First-principles data

Task: estimate the PBE result for orthorhombic TaCoSi₂ [No. 47] (remark: doubtful: it relaxed to a cell whose proportions differ from the given one's by over 8%).
Answer: density of states within about 0.2 eV of the Fermi level 0.730 states/eV per atom and mean Fermi velocity 3.458 10⁵ m/s

In experiments on MnGe (P213), the ordered moment is 1.81 μB (for Mn, in a model of a helix of constant moment, at 1.8 K, by neutron diffraction, on a powder).
Task: estimate the r²SCAN result for MnGe [P213].
Answer: density of states within about 0.2 eV of the Fermi level 0.407 states/eV per atom, spin polarisation near the Fermi level -14.90 % and largest spin moment on one atom 2.510 μB

Q: What does PBE give for monoclinic RuCoSi₂ [No. 4] ((001) biaxial strain, ε = -4.5%)?
A: The density of states within about 0.2 eV of the Fermi level is 0.686 states/eV per atom.

Q: What does r²SCAN give for hcp Nb?
A: The density of states within about 0.2 eV of the Fermi level is 1.331 states/eV per atom.

Task: estimate the r2SCAN+rVV10 result for CdI2-type TiBr₂ (at the lattice parameters of TiTe₂).
Answer: density of states within about 0.2 eV of the Fermi level 1.119 states/eV per atom and mean Fermi velocity 2.325 10⁵ m/s

Q: What does RPBE give for LiPb [Fd-3m] (on the lattice of LiIn)?
A: The density of states within about 0.2 eV of the Fermi level is 0.342 states/eV per atom and the mean Fermi velocity is 7.406 10⁵ m/s.

Task: estimate the SCAN result for orthorhombic Tl₂Ga₂SeTe₃ [No. 25] (under 4.5 GPa pressure).
Answer: density of states within about 0.2 eV of the Fermi level 0.283 states/eV per atom

Task: estimate the rev-vdW-DF2 result for orthorhombic InSn [No. 67] (under 0.5 GPa pressure).
Answer: density of states within about 0.2 eV of the Fermi level 0.483 states/eV per atom and mean Fermi velocity 10.27 10⁵ m/s

Q: What does WC give for a sheet of VSe2?
A: The density of states within about 0.2 eV of the Fermi level is 0.449 states/eV per atom, the spin polarisation near the Fermi level is -6.49 % and the largest spin moment on one atom is 0.855 μB.

Task: estimate the LDA result for monoclinic TaTe₂ [No. 12].
Answer: density of states within about 0.2 eV of the Fermi level 0.393 states/eV per atom

Task: estimate the vdW-DF-C09 result for monoclinic Co₇Cu [No. 12] (-0.5% strain applied along the [001] axis).
Answer: density of states within about 0.2 eV of the Fermi level 1.115 states/eV per atom, spin polarisation near the Fermi level -71.24 % and largest spin moment on one atom 1.594 μB

Task: estimate the LDA result for orthorhombic InGaAsBi [No. 25] ((100) biaxial strain, ε = +2.4%).
Answer: density of states within about 0.2 eV of the Fermi level 0.194 states/eV per atom

Q: What does PBE give for cubic SrHg [No. 221]?
A: The density of states within about 0.2 eV of the Fermi level is 0.658 states/eV per atom and the mean Fermi velocity is 6.151 10⁵ m/s.

Task: estimate the WC result for rhombohedral TaNbSi₂ [No. 166].
Answer: density of states within about 0.2 eV of the Fermi level 0.642 states/eV per atom and mean Fermi velocity 4.952 10⁵ m/s

Q: What does LDA give for Hg2AsBr [R3m] (on the lattice of Hg2AsCl)?
A: The density of states within about 0.2 eV of the Fermi level is 0.140 states/eV per atom.

Q: What does PBEsol give for δ-TiH2 [Fm-3m]?
A: The density of states within about 0.2 eV of the Fermi level is 0.564 states/eV per atom, the mean Fermi velocity is 1.943 10⁵ m/s, the Drude plasma energy (mean over directions) is 2.936 eV and the resistivity times mean free path, ρλ (mean over directions) is 10.75 10⁻¹⁶ Ω m².